With DFT-HSE06, we obtain for aluminum monosulfide (P63/mmc, No. 194) a computed energy band gap of 2.14 eV.
Calculations on NbVO5 (Cc) with G0W0 with spin-orbit coupling yield a computed energy band gap of 3.96 eV.
Calculations on Sr8Al12O21Te2 (Cm, No. 8) with DFT-HSE06 yield a computed energy band gap of 2.06 eV.
With r²SCAN+rVV10, we obtain for SrSn2GeSe4 (Pm, No. 6) a computed energy band gap of 1.04 eV.
With DFT-PBEsol, we obtain for AcC6 (P6/mmm, No. 191) a computed energy band gap of 0.00 eV.
Calculations on calcium titanium silicate (C2/c, No. 15) with DFT-HSE06 yield a computed energy band gap of 4.72 eV.
Calculations on rubidium niobate (Pm-3m, No. 221) with DFT-HSE06 yield a computed energy band gap of 2.76 eV.
With DFT-HSE06, we obtain for copper(I) tetrabromoaluminate (P-42c, No. 112) a computed energy band gap of 3.95 eV. When it is measured, the optical gap is 4.39 eV (powder, diffuse reflectance onset).
Calculations on ordered Ga1.5Al0.5O3 (R3, No. 146) (start: r²SCAN) with GW (G0W0@r²SCAN) yield a computed energy band gap of 6.08 eV. Experimentally, Ga1.5Al0.5O3 (alloy, monoclinic beta, C2/m) has a band gap of 5.15 eV (film, XPS energy loss onset).
With DD-r²SCANH with spin-orbit coupling, we obtain for γ-tellurium dioxide a computed energy band gap of 5.17 eV. Experiment gives TeO2 (P41212) a band gap of 3.58 eV (powder, 295 K, diffuse reflectance).
Calculations on niobium pentoxide (Cm, No. 8) with DFT-PBEsol yield a computed energy band gap of 2.17 eV. In experiments on Nb2O5 (amorphous), the band gap is 3.4 eV.
With DFT-HSE06, we obtain for CeZr2O6 (Pca21) a computed energy band gap of 3.43 eV.
Calculations on Mg2GaNbO6 (R3, No. 146) with DFT-HSE06 yield a computed energy band gap of 5.07 eV.
Calculations on AgRh(CO3)2 (R-3c, No. 167) with DFT-HSE06 yield a computed energy band gap of 3.66 eV.
Calculations on Lu2(CN2)3 (R32) with DFT-HSE06 yield a computed energy band gap of 4.93 eV.
Calculations on KIrTe2 (P-3m1) with DFT-HSE06 yield a computed energy band gap of 1.58 eV.
Calculations on KInCl2 (Cmcm) with DFT-HSE06 yield a computed energy band gap of 1.90 eV.
Calculations on orthorhombic perovskite scandium chromite with r²SCAN+U yield a computed energy band gap of 2.90 eV.
Calculations on RbICl (I4/mmm, No. 139) with r²SCAN+rVV10 yield a computed energy band gap of 2.12 eV.
Calculations on Y2O3 (R-3c) with evGW0 yield a computed energy band gap of 6.82 eV. In experiments on Y2O3 (Ia-3), the band gap is 5.6 eV (approximate).
With DFT-r2SCAN, we obtain for 2H-LiNbS2 (P63/mmc, No. 194) a computed energy band gap of 0.82 eV.
Calculations on thallium chloride (Pm-3m, No. 221) with DFT-HSE06 yield a computed energy band gap of 2.78 eV. Experiment gives TlCl (Pm-3m) a band gap of 3.2 eV (cubic).
Calculations on K4ZnO2S (Cmmm, No. 65) with DFT-HSE06 yield a computed energy band gap of 3.02 eV.
Calculations on BaPdBi (P213, No. 198) with r²SCAN+rVV10 yield a computed energy band gap of 0.00 eV.